Computed values

formula; space group; expt.; theory; remark; V/N [Å³/atom]
LiNiP; P4/nmm; -; DFT-PBE; -; 13.5
SnBi4Ge3O14; R-3m; -; SevenNet-l3i5+D3(BJ) (machine-learned potential); -; 12.6
TiZr2N3; P-3m1; -; SevenNet-l3i5 (machine-learned potential); -; 11.4
W3V2Ta; Cmmm; -; DFT (LDA); -; 14.8
Al7P3Sb4; C2; -; PET-OMat-S (machine-learned potential); -; 25.7
Pt2IrPd3Ge3; Pm; -; DFT-PBEsol; -; 15.0
CaCd2As2; P-3m1; volume = 23.99 Å³/atom (diffraction); PET-MAD-S 1.6 (machine-learned potential); -; 24.2
SeS11; C2; -; PBE+D3(BJ); doubtful; 23.9
Zn3Cd2MgSe6; P31m; -; DFT (LDA); -; 23.9
Ni2Cu3; C2/m; -; DFT-PBE; -; 11.4
Mg2PbIBr5; Pm; -; PBE+D3(BJ); -; 30.4
SnSSe; Cm; -; PET-MAD-S 1.6+D3(BJ) (machine-learned potential); -; 24.5